DFT results

layered LiCoO2 (R-3m), +2.4% uniaxial strain along [1-100]
functional: PBEsol
lowest optical phonon frequency at Γ (imaginary shown as negative): 209.9 cm⁻¹
average κ_L at 300 K: 23.67 W m-1 K-1
lattice thermal conductivity κ_⊥ (normal to c) at 300 K: 32.43 W m-1 K-1
c-axis lattice thermal conductivity at 300 K: 6.158 W m-1 K-1
average lattice thermal conductivity of the isotopically pure crystal at 300 K: 24.05 W m-1 K-1
measured: unstrained LiCoO2 (R-3m): thermal conductivity 4 W/(m K) (polycrystal, 280 K, steady-state)

Pb2Zn2S3Te (Pm), on the lattice of Pb2Cd2S3Te
functional: HISS
calculated lowest direct bandgap: 2.390 eV

trigonal Mo3N4Ta (P-3m1)
functional: PBEsol
bulk modulus B: 374 GPa

tetragonal ordered Cs0.5K0.25Rb0.25CaSb (I4mm), uniaxial ε_[100] = -1.5%, ε_⊥ = 0
functional: r²SCAN
strain energy: 1.162 meV per atom
σ_uniaxial (tensile > 0): -0.599 GPa

B2 IrAl (Pm-3m), +2.25% biaxial strain in the (110) plane
functional: MACE-MPA-0 (machine-learned potential)
volume: 14.0 Å³/atom

tetragonal Al4Ir5W (P4/mmm)
functional: LDA
volume: 13.4 Å³/atom

SrTeF6 (Fm-3m)
functional: PBEsol
bulk modulus B: 48 GPa

tetragonal CoNi2RuSi8 (P4/mmm)
functional: PET-OMat-S (machine-learned potential)
C44: 63.88 GPa
Voigt-Reuss-Hill Poisson ratio ν_VRH: 0.362
longitudinal sound velocity v_l (polycrystalline): 6.619 km/s
aggregate shear-wave velocity V_S: 3.081 km/s
θ_D from elastic constants: 432.2 K

monoclinic CaO2 (C2/c), (001) in-plane biaxial strain of -4.5%
functional: TASK
calculated bandgap: 4.08 eV

cubic GaPdRuZn (F-43m)
functional: HSE06
calculated bandgap: 0.00 eV

CdSn3O4 (Amm2), +1% biaxial strain in the (001) plane
functional: v2-sregTM
calculated bandgap: 0.00 eV

ZrTi3N2 (Amm2)
functional: RPA@r²SCAN
E_mix (ref. Zr2N and Ti2N, both Pnnm): 39.00 meV per atom